Calculated properties

| Formula | Space group | Case | Functional | Remark | Result | expt. |
|---|---|---|---|---|---|---|
| PtPdTe2S2 | Pm, #6 | -1.6% equibiaxial strain in (001) | optB88-vdW | - | density of states within about 0.2 eV of the Fermi level 0.203 states/eV per atom; energy relative to the unstrained cell 0.415 meV/atom; mean in-plane stress, positive in tension -0.549 GPa | - |
| MnB2 | P6/mmm | - | optB88-vdW | not the ground state | density of states within about 0.2 eV of the Fermi level 0.330 states/eV per atom; mean Fermi velocity 4.691 10⁵ m/s; spin polarisation near the Fermi level 0.97 %; largest spin moment on one atom 1.817 μB | ordered moment 2.6 μB (for Mn, 77 K) |
| copper(I) fluoride | I4/mmm, #139 | - | r2SCAN+D3(BJ) | - | density of states within about 0.2 eV of the Fermi level 0.451 states/eV per atom; mean Fermi velocity 1.984 10⁵ m/s; spin polarisation near the Fermi level -62.02 %; largest spin moment on one atom 0.074 μB | - |
| Ta2NbSi6 | C222 | +1% biaxial strain in the (001) plane | GGA-PBE | - | density of states within about 0.2 eV of the Fermi level 0.339 states/eV per atom; energy relative to the unstrained cell 3.482 meV/atom; mean in-plane stress, positive in tension 3.851 GPa | - |
| Cr3TiSi4 | R3, #146 | keeping the Cr3MnSi4 lattice | GGA-PBE | - | density of states within about 0.2 eV of the Fermi level 0.681 states/eV per atom | - |
| divanadium nitride | P-3m1, #164 | keeping the Ta2N lattice | r²SCAN | - | density of states within about 0.2 eV of the Fermi level 0.638 states/eV per atom; mean Fermi velocity 3.104 10⁵ m/s | - |
| LiNi3Cu3Sn | Amm2 | -2.4% biaxial strain in the (100) plane | r²SCAN | - | density of states within about 0.2 eV of the Fermi level 0.446 states/eV per atom; energy relative to the unstrained cell 13.35 meV/atom; mean in-plane stress, positive in tension -7.641 GPa | - |
| zirconium nitride | Fm-3m, #225 | keeping the NbN lattice | GGA-PBEsol | - | density of states within about 0.2 eV of the Fermi level 0.285 states/eV per atom; shear modulus (Hill average) 210.9 GPa; Young's modulus (Hill average) 544.7 GPa; elastic constant C11 974.8 GPa; elastic constant C12 165.9 GPa; elastic constant C44 132.0 GPa | unstrained ZrN (Fm-3m): C12 88 GPa (295 K, neutron scattering); unstrained ZrN (cubic rocksalt, Fm-3m): shear modulus 157 GPa; unstrained ZrN (fcc, Fm-3m): Young's modulus 510 GPa; unstrained ZrN (rock salt, Fm-3m): C11 471 GPa, C44 138 GPa |
| CsCl-type YZn | - | - | GGA-PBEsol | - | density of states within about 0.2 eV of the Fermi level 1.161 states/eV per atom; mean Fermi velocity 2.794 10⁵ m/s; Drude plasma energy (mean over directions) 4.149 eV; resistivity times mean free path, ρλ (mean over directions) 10.01 10⁻¹⁶ Ω m² | - |
| TiNbGe2 | Cmmm, #65 | under an applied pressure of 5 GPa | GGA-PBEsol | - | density of states within about 0.2 eV of the Fermi level 0.521 states/eV per atom; mean Fermi velocity 4.235 10⁵ m/s | - |
| Ni3Fe | R-3m, #166 | +1% equibiaxial strain in (11-20) | GGA-PBEsol | - | density of states within about 0.2 eV of the Fermi level 1.214 states/eV per atom; mean Fermi velocity 2.685 10⁵ m/s; spin polarisation near the Fermi level -66.25 %; largest spin moment on one atom 2.457 μB; energy relative to the unstrained cell 2.570 meV/atom; mean in-plane stress, positive in tension 4.049 GPa | unstrained Ni3Fe (Cu3Au type, Pm-3m): ordered moment 2.99 μB (for Fe, ordered state) |
| Au2AlSn | P-6m2 | - | SCAN | - | density of states within about 0.2 eV of the Fermi level 0.262 states/eV per atom; mean Fermi velocity 11.66 10⁵ m/s | - |
| CoPt3GeSi3 | Pm | - | r²SCAN | - | density of states within about 0.2 eV of the Fermi level 0.281 states/eV per atom | - |
| MnFeCo3Ni3 | P4mm | - | GGA-PBEsol | - | density of states within about 0.2 eV of the Fermi level 1.083 states/eV per atom; spin polarisation near the Fermi level -21.75 %; largest spin moment on one atom 2.923 μB | - |
| PdBi | P63/mmc | - | r²SCAN | - | density of states within about 0.2 eV of the Fermi level 0.430 states/eV per atom; mean Fermi velocity 9.116 10⁵ m/s | - |
| PtNi3Ge4 | Pm, #6 | - | GGA-PBE | - | density of states within about 0.2 eV of the Fermi level 0.356 states/eV per atom | - |
| tungsten disulfide | - | isolated sheet | LDA | - | density of states within about 0.2 eV of the Fermi level 0.424 states/eV per atom | - |
| ordered Zr0.5Ti0.5Si | Cmmm, #65 | - | GGA-PBEsol | - | density of states within about 0.2 eV of the Fermi level 0.525 states/eV per atom | - |
| Sr2HfRuO6 | I4/m, #87 | +2% equibiaxial strain in (001) | r²SCAN | - | density of states within about 0.2 eV of the Fermi level 0.266 states/eV per atom; spin polarisation near the Fermi level -100 %; largest spin moment on one atom 1.482 μB | - |
| TaMnNiAl | F-43m | on the lattice of TaMnIrAl | r²SCAN | - | density of states within about 0.2 eV of the Fermi level 0.495 states/eV per atom; mean Fermi velocity 3.037 10⁵ m/s; spin polarisation near the Fermi level 58.70 %; largest spin moment on one atom 0.540 μB | - |
| PdMoTe4 | P-3m1, #164 | under an applied pressure of 0.5 GPa | r²SCAN | - | density of states within about 0.2 eV of the Fermi level 0.560 states/eV per atom | - |
| AuCuSn2 | Pnnm, #58 | uniaxial strain ε = +2% along [001] | LDA+SOC | - | density of states within about 0.2 eV of the Fermi level 0.338 states/eV per atom | - |
| C40 vanadium disilicide | - | uniaxial strain ε = -1.5% along [11-20] | r²SCAN | - | density of states within about 0.2 eV of the Fermi level 0.554 states/eV per atom | - |
| P4S3Se3 | Cm | +2.4% biaxial strain in the (001) plane, other dimensions held | PBE+D3(BJ) | - | density of states within about 0.2 eV of the Fermi level 0.132 states/eV per atom; energy relative to the unstrained cell 5.780 meV/atom; mean in-plane stress, positive in tension 2.087 GPa | - |